GGA-PBE run on Ni9Sc2Ti (R-3m) finished: volumetric mass density = 7.10 g/cm3, energy relative to the most stable decomposition products = 99 meV/atom, crystal binding energy relative to isolated atoms = 5.05 eV atom⁻¹, total density of states (TDOS) at E_F = 1.26 per eV per atom
r2SCAN meta-GGA run on AgNbS2 (P63/mmc) finished: ΔH_f = -0.86 eV atom⁻¹
r2SCAN meta-GGA run on LaBS3 (Pna21) finished: calculated VBM–CBM gap = 2.78 eV [experimental value: band gap = 3.18 eV]
r2SCAN meta-GGA run on BiPb3Rb3 (R3c) finished: ΔH_f = -0.35 eV atom⁻¹
r2SCAN+U run on vanadium dioxide(M1) (P21/c) finished: volumetric mass density = 4.65 g/cm3, energy relative to the most stable decomposition products = -8 meV/atom [experimental value: density = 4.65 g/cm³ (monoclinic, X-ray density)]
r2SCAN meta-GGA run on CoFe3LuSc (R-3m) finished: volume = 15.0 Å3/atom
GGA-PBE run on Cu11Ga6La2 (R-3m) finished: volume = 15.5 Å3/atom
r2SCAN meta-GGA run on Pb4Rb4Sn5 (I4mm) finished: net spin moment = 0.00 Bohr magnetons per atom
r2SCAN meta-GGA run on RhSc2Si2 (P4/mbm) finished: volume = 16.6 Å3/atom
r2SCAN meta-GGA run on Cu2HfP2 (P-3m1) finished: G = 72 GPa, Young's modulus = 184 GPa
r2SCAN+U run on F6MoNaTl2 (Fm-3m) (remark: the magnetic order is undecided) finished: energetic preference for ferromagnetism over the lowest-lying alternative ordering = 0.0 meV per magnetic atom
r2SCAN meta-GGA run on AuCu2Zn (P4/nmm) finished: volume = 13.6 Å3/atom
r2SCAN meta-GGA run on In2O6W (Pbcn) finished: volumetric mass density = 7.75 g/cm3, energy relative to the most stable decomposition products = -1 meV/atom, crystal binding energy relative to isolated atoms = 5.37 eV atom⁻¹
r2SCAN meta-GGA run on MgTl3 (Pm-3m) finished: volume = 27.1 Å3/atom
r2SCAN meta-GGA run on Na2S4SnZr (C2/c) finished: ΔH_f = -1.38 eV atom⁻¹
r2SCAN+rVV10 run on NbReSe4 (Cm) finished: net spin moment = 0.00 Bohr magnetons per atom
r2SCAN meta-GGA run on CoLa3Sb4Te2 (P4/nmm) finished: volume = 28.9 Å3/atom
r2SCAN meta-GGA run on Be4CuFe (F-43m) finished: volumetric mass density = 4.82 g/cm3, energy relative to the most stable decomposition products = 125 meV/atom, crystal binding energy relative to isolated atoms = 4.03 eV atom⁻¹, total density of states (TDOS) at E_F = 0.35 per eV per atom
r2SCAN+U run on Cs3Mn2O6 (R3m) (remark: the magnetic order is undecided) finished: maximum local moment m_max = 2.56 Bohr magnetons, net magnetization = 0.00 T, energetic preference for ferromagnetism over the lowest-lying alternative ordering = -30 meV per magnetic atom
r2SCAN+rVV10 run on HgPo2Zn (I-42d) finished: bulk modulus = 41 GPa
r2SCAN+rVV10 run on S4Ta5V (Aem2), treated as non-magnetic finished: volume = 17.5 Å3/atom
r2SCAN meta-GGA run on sodium nitride (Pm-3m) finished: net spin moment = 0.00 Bohr magnetons per atom
r2SCAN meta-GGA run on Fe4Co2NiIr (P4/mmm) finished: volumetric mass density = 10.28 g/cm3, energy relative to the most stable decomposition products = 53 meV/atom, crystal binding energy relative to isolated atoms = 5.13 eV atom⁻¹, total density of states (TDOS) at E_F = 0.85 per eV per atom
HSE06 hybrid DFT run on barium zirconium selenide (Cmc21) finished: calculated smallest direct gap = 0.12 eV
r2SCAN+U run on Na2O3Ti (C2/m) finished: volume = 10.9 Å3/atom
r2SCAN meta-GGA run on Br6Cs2Th (Fm-3m) finished: volume = 40.3 Å3/atom
GGA-PBE run on BeFe2 (I4/mcm) finished: volumetric mass density = 6.71 g/cm3, energy relative to the most stable decomposition products = 29 meV/atom, crystal binding energy relative to isolated atoms = 4.63 eV atom⁻¹, total density of states (TDOS) at E_F = 0.73 per eV per atom
r2SCAN meta-GGA run on BeRu2Ti (Fm-3m) finished: volumetric mass density = 8.48 g/cm3, crystal binding energy relative to isolated atoms = 5.70 eV atom⁻¹, total density of states (TDOS) at E_F = 1.13 per eV per atom
r2SCAN meta-GGA run on CoPd3Sn4 (Pm), treated as non-magnetic finished: ΔH_f = -0.32 eV atom⁻¹
r2SCAN meta-GGA run on BaPb2Pd2 (I4/mmm) finished: volumetric mass density = 9.34 g/cm3, crystal binding energy relative to isolated atoms = 3.74 eV atom⁻¹, total density of states (TDOS) at E_F = 0.65 per eV per atom
r2SCAN+rVV10 run on FeGe2HfRu4 (P4/mmm) finished: net spin moment = 0.51 Bohr magnetons per atom
r2SCAN+U run on Ba2CrO6Ru (R-3m) finished: net spin moment = 0.00 Bohr magnetons per atom